First-principles data

We ran DFT-r2SCAN on LaNiSn2 (Cmcm) and found that its mean atomic volume is 24 Å³ per atom.
When CaF2 (calcium fluoride) (Pnma) (spin polarisation off) is calculated with DFT-r2SCAN, the mean atomic volume is 12 Å³ per atom. When CaF2 (Fm-3m) is measured, the volume is 13.59 Å³/atom (diffraction).
We ran DFT-r2SCAN on UNi2Al3 (P6/mmm) and found that its mean atomic volume is 16 Å³ per atom.
We ran DFT-HSE06 on cubic CsFeO2 and found that its mean atomic volume is 19 Å³ per atom.
When GdPtBe (Pnma) is calculated with DFT-r2SCAN, the mean atomic volume is 18 Å³ per atom.
We ran DFT-HSE06 on BaAg2SiS4 (I-42m) and found that its mean atomic volume is 23 Å³ per atom.
When RbYF4 (P21/c) is calculated with DFT-r2SCAN, the mean atomic volume is 16 Å³ per atom.
We ran r²SCAN+rVV10 on K4SrU3O12 (Im-3m) and found that its mean atomic volume is 16 Å³ per atom. In experiments on it, the volume is 16.23 Å³/atom (diffraction).
We ran DFT-r2SCAN on U7Si2P (Cm) and found that its mean atomic volume is 20 Å³ per atom.
When AcMoBO6 (P1) is calculated with r²SCAN+rVV10, the mean atomic volume is 13 Å³ per atom.
When RbRhS2 (R-3m) is calculated with DFT-PBE, the mean atomic volume is 21 Å³ per atom.
When Cs4Ag2F13 (C2/m) is calculated with r²SCAN+rVV10, the mean atomic volume is 19 Å³ per atom.
When Ga2S3 (gallium(III) sulfide) (C2/m) is calculated with DFT-r2SCAN, the mean atomic volume is 19 Å³ per atom. In experiments on Ga2S3 (Cc), the volume is 21.34 Å³/atom (294 K, diffraction).
When Na2MnF5 (P4/mcc) is calculated with r²SCAN+U, the mean atomic volume is 15 Å³ per atom.
When Hg8Br3Cl (Cm) is calculated with r²SCAN+D3, the mean atomic volume is 28 Å³ per atom.
We ran DFT-r2SCAN on SiNH (Pca21) and found that its mean atomic volume is 12 Å³ per atom.
We ran DFT-r2SCAN on CuOsO3 (C2/m) and found that its mean atomic volume is 14 Å³ per atom.
When NaTl2CrCl6 (P-3m1) is calculated with r²SCAN+rVV10, the mean atomic volume is 27 Å³ per atom.
We ran DFT-r2SCAN on Na2Pt3Si5 (Ibam) and found that its mean atomic volume is 17 Å³ per atom.
When Zr6RhSn2 (P-62m) is calculated with DFT-r2SCAN, the mean atomic volume is 22 Å³ per atom.
When Ba3SbBr3 (Pm-3m) is calculated with r²SCAN+rVV10, the mean atomic volume is 44 Å³ per atom.
We ran r²SCAN+rVV10 on HgB2O3F2 (C2) and found that its mean atomic volume is 11 Å³ per atom.
When PbS (lead sulfide) (P21/m) is calculated with DFT-PBE, the mean atomic volume is 53 Å³ per atom. In experiments on PbS (Fm-3m), the volume is 25.98 Å³/atom (200 K, diffraction).
When TiV2O7 (Amm2) is calculated with DFT-r2SCAN, the mean atomic volume is 21 Å³ per atom.